Computed values

Formula	Symmetry	Case	Theory	Remark	Result	experiment
Ge3SSeTe	Cm, no. 8	-	DFT-PBE	doubtful: the gap is so narrow that the bands may be crossed or inverted	computed band gap 0.07 eV	-
Al3PAs2	P3m1	-	DFT-PBEsol	-	energy of formation -0.48 eV/atom	-
Pb4SSe2Te	C2/m, no. 12	-	DFT-PBEsol	-	shortest distance from Se to its first shell of neighbours 3.050 Å; longest distance from Se to its first shell of neighbours 3.072 Å	-
ThSbSe	P4/nmm, no. 129	-	DFT-PBEsol	without LO-TO splitting	top optical phonon 175 cm-1	-
In2SbAs	P-4m2, no. 115	+2% biaxial strain in the (001) plane	DFT (LDA)	-	computed band gap 0.00 eV	InAs0.50Sb0.50 (alloy, zinc blende, F-43m): band gap 0.11 eV (film, 5 K, magneto-infrared transmission)
In2SeS	R3m, no. 160	-	PBE+D3(BJ)	-	hole mass (harmonic mean over directions) 0.170 m_e	-
HfWS3Se	P3m1, no. 156	-	rev-vdW-DF2	-	density of states within about 0.2 eV of the Fermi level 0.317 states/eV per atom	-
hexagonal PtPb	-	-	LAK	-	density of states within about 0.2 eV of the Fermi level 0.496 states/eV per atom; mean Fermi velocity 7.611 10⁵ m/s	-